Within HISS, ZrNb2ReS8 (P3m1) (-1.6% biaxial strain in the (0001) plane) is found to have a calculated band gap Eg of 0.0 eV.

Within DFT-r2SCAN, Ga4SSe3Te2 (R3m) is found to have an average DOS within approximately ±0.2 eV of the Fermi level of 0.244 states/eV per atom.

hexagonal La2O3 (+1.5% uniaxial strain along [11-20]) was studied in DFT-r2SCAN, where its lattice parameter a equals 3.924 Å, its length of lattice vector c equals 6.106 Å, its mass density equals 6.567 g/cc, its mean NN distance equals 2.431 Å, its min. La–1NN distance equals 2.370 Å and its longest center-to-vertex distance in the La coordination polyhedron equals 2.760 Å. In experiments on La2O3 (P-3m1 lanthanum oxide), a = 3.937, c = 6.132 Å (powder XRD). In experiments on unstrained La2O3 (hexagonal, P-3m1), the density is 6.51 g/cm³ (X-ray).

Within DFT-HSE06, CuAg3Ge2S4Te2 (P1) (remark: doubtful: it includes the strain energy of another functional's geometry) is found to have an enthalpy of mixing ΔH_mix from the Imm2 end members Ag2GeS2Te and Cu2GeS2Te of 3.347 meV/atom.

Within B3LYP, In3GaAlN5 (R3m) (-3% biaxial strain in the (10-10) plane) is found to have a calculated minimum vertical band gap of 1.668 eV, an E_strained − E_unstrained of 23.98 meV/atom and an average of the two in-plane principal stresses (tension taken as positive) of -9.332 GPa.

Within SevenNet-l3i5 (machine-learned potential), PtAu3 (C2/m) (+1.2% biaxial strain in the (001) plane) is found to have a min. optical phonon freq. at Γ (imag. as negative) of 48.88 cm^-1.

Within DFT-HSE06, GeSb2S4 (R-3m) (-3% biaxial strain in the (0001) plane) is found to have a calculated band gap Eg of 0.7 eV.

Within LAK, Co2AgSi2 (P4/mbm) is found to have an average DOS within approximately ±0.2 eV of the Fermi level of 0.297 states/eV per atom.

InAlP2 (R3m) (+3% biaxial strain in the (11-20) plane, other dimensions held) was studied in DFT-r2SCAN, where its min. optical phonon freq. at Γ (imag. as negative) equals 52.23 cm^-1, its ⟨ε∞⟩ equals 8.637 and its orientationally averaged refractive index in the long-wavelength limit equals 2.939. Experimentally, InAlP2 (alloy, F-43m) has a refractive index of 2.9251 (film, at 1735.21 nm, spectroscopic ellipsometry at 1.735 µm).

Within DFT-r2SCAN, MgMnCo4Au2N2 (I4/mmm) is found to have a ΔHf of -0.2 eV per atom.

Sc6Sn2N (Fm-3m) was studied in DFT-HSE06, where its ΔHf equals -0.9 eV per atom.

YSbV2O8 (I-4m2) was studied in r2SCAN+D3(BJ)-ATM, where its calculated minimum vertical band gap equals 2.675 eV.

Pb4SnSe2Te3 (R3m) was studied in TASK, where its calculated minimum vertical band gap equals 0.966 eV.

SrBi2ZrO6 (R3) (at 8 GPa) was studied in AM05, where its calculated minimum vertical band gap equals 3.123 eV.

TiNbSi2As2 (P4mm) was studied in TPSS, where its average volume per atom equals 16 Å³/atom.

Pt7Zn (Fm-3m) was studied in optB86b-vdW (remark: doubtful), where its average DOS within approximately ±0.2 eV of the Fermi level equals 1.074 states/eV per atom.

Within DFT-PBEsol, Cu3Au-type PdCu3 (at 4.5 GPa) is found to have an average volume per atom of 12 Å³/atom. In the lab, PdCu3 (Pm-3m) at ambient pressure shows a volume of 12.56 Å³/atom (diffraction).

LaGdGa2Al6 (Amm2) was studied in PBEsol+SOC, where its average DOS within approximately ±0.4 eV of the Fermi level equals 0.678 states/eV per atom, its maximum local spin moment equals 6.709 μB, its highest atom-resolved orbital moment mL in absolute value equals 0.144 μB and its enthalpy of mixing ΔH_mix from the I4mm end members LaGaAl3 and GdGaAl3 equals 3.177 meV/atom.

Within DFT (LDA), CdAg (P4/nmm) is found to have a ΔHf of -0.1 eV per atom. In the lab, CdAg (Pm-3m) shows a formation enthalpy of -18 kJ/mol.

Ga3AlBAs5 (Imm2) was studied in HISS, where its calculated band gap Eg equals 1.6 eV.

Within DFT-PBEsol, Ga3Al3P4As2 (Pmm2) (remark: doubtful) is found to have an average electron effective mass of 0.34 m0.

Within TASK, Mg3Ga (I4/mmm) is found to have an average DOS within approximately ±0.2 eV of the Fermi level of 0.329 states/eV per atom and a mean Fermi velocity ⟨vF⟩ of 10.13 10⁵ m/s.

Within r2SCAN+rVV10, BaZnO2 (Cmcm) is found to have an average volume per atom of 15 Å³/atom. Experiment gives BaZnO2 (P3121) a volume of 17.00 Å³/atom (diffraction).

Within TM, BaAl2Cd2 (I4/mmm) is found to have a ΔHf of -0.1 eV per atom.

In2SiSTe2 (P3m1) was studied in DFT-HSE06, where its elastic stiffness constant C33 equals 17.57 GPa, its elastic stiffness constant C44 equals 12.92 GPa, its Hill-averaged Poisson ratio equals 0.284, its longitudinal sound speed in the polycrystalline material equals 2.731 km s⁻¹, its speed of sound (shear waves, polycrystal) equals 1.501 km s⁻¹ and its Debye characteristic temperature from elastic data equals 166.3 K.

AuCd2InSe4 (Cm) was studied in DFT-r2SCAN, where its mass density equals 6.243 g/cc, its mean NN distance equals 2.590 Å, its lattice parameter a equals 15.85 Å, its lattice parameter b equals 4.297 Å, its length of lattice vector c equals 7.521 Å and its conventional unit-cell parameter β equals 117.7 deg.

Pd4InGaAl4 (C2/m) (at 6 GPa) was studied in DFT-r2SCAN, where its average DOS within approximately ±0.2 eV of the Fermi level equals 0.230 states/eV per atom.

Within r2SCAN+rVV10, Li2MgPbSe4 (I-4) (remark: doubtful) is found to have an average electron effective mass of 0.51 m0.

Within HSE12, Zn2ScPd2 (C2/m) is found to have a calculated band gap Eg of 0.0 eV.

Within rev-vdW-DF2, TeSe2 (R-3m) (+1% uniaxial strain along [1-100]) is found to have an E_strained − E_unstrained of 0.499 meV/atom and an axial stress under uniaxial loading (tensile positive) of 0.604 GPa.

Within HSE06+D3(BJ), Hf2TiSe3S3 (P1) (at 6 GPa) (remark: doubtful: the gap is so narrow that the bands may be crossed or inverted) is found to have a calculated band gap Eg of 0.1 eV.

Hg2Zn3Se4Te (R3m) (-0.5% biaxial strain in the (0001) plane) was studied in DFT-r2SCAN, where its lattice strain Δd/d0 of the (0001) planes equals 0.366 %.